{"formula": "Pd14SnTi", "sg": "P4/mmm, no. 123", "case": "neutral vacant palladium site (site 4 of 5), 32-atom supercell, referenced to the pure elements", "xc": "r2SCAN+D3(BJ)-ATM", "defect formation enthalpy ΔHf [eV]": 1.11}
{"formula": "O8SiTi3", "sg": "P2/m, no. 10", "case": "neutral vacant titanium site (site 1 of 2), 48-atom supercell, referenced to the pure elements", "xc": "HSE06", "remark": "doubtful: it includes the strain energy of another functional's geometry", "defect formation enthalpy ΔHf [eV]": 15.98}
{"formula": "Zr3Te", "sg": "P4/mmm", "case": "(110) surface, 7.8 Å film", "xc": "r2SCAN", "E_vac − EF [eV]": 3.72}
{"formula": "Cr7Fe", "sg": "R-3m, no. 166", "xc": "BEEF-vdW", "D(E) averaged from about 0.4 eV below to about 0.4 eV above EF [states/eV per atom]": 0.976, "spin polarisation near the Fermi level [%]": 13.77, "maximum spin magnetic moment on a single atom [μ_B]": 1.555}
{"formula": "LaScNiP2", "sg": "P63mc", "xc": "r2SCAN", "V/N [Å3/atom]": 19.0}
{"formula": "A15 Nb3Pb", "xc": "rVV10", "V/N [Å3/atom]": 19.8, "observed": "volume 18.30 Å³/atom (diffraction)"}
{"formula": "Fe2MnNi3Pd3", "sg": "R32, no. 155", "xc": "HSE06", "net magnetic moment μ [Bohr magnetons per atom]": 1.61}
{"formula": "Mn2AlSi", "case": "(100) film, about 8 Å thick (on the ordered crystal's own axes), with Ga for the outermost Al", "xc": "PBEsol+DMFT", "highest long-lived on-site d-electron moment in the paramagnetic (PM) phase [μ_B]": 2.825, "instantaneous d-shell moment (maximum over sites) [μ_B]": 3.132}
{"formula": "FrLiPo2Zn(100) slab", "sg": "I-4m2, no. 119", "case": "film 6.8 angstroms in thickness", "xc": "r2SCAN", "E_vac − E_CBM [eV]": 2.97}
{"formula": "CoNi2Zn", "sg": "R-3m", "case": "(11-20) surface, 7.5 Å film", "xc": "PBEsol", "⟨dNN⟩ [angstrom]": 2.384, "film thickness t from the outermost nuclear positions [angstrom]": 6.698, "shortest interatomic distance d_min [angstrom]": 2.304}
{"formula": "NbNi2", "sg": "P6_3/mmc, no. 194", "case": "neutral antisite niobium on the nickel sublattice (site 1 of 2), in the nickel-rich limit, using a cell of 36 atoms", "xc": "MACE-MPA-0 (machine-learned potential)", "defect formation enthalpy ΔHf [eV]": 0.78}
{"formula": "ordered Sn0.4Ge0.6Se0.4Te0.6", "sg": "R3m, no. 160", "case": "neutral vacant germanium site (site 3 of 3), supercell size: 40 atoms", "xc": "r2SCAN", "computed widest DOS gap near the Fermi level EF [eV]": 0.393, "computed ε(lowest unoccupied) − ε(highest occupied) [eV]": 0.000}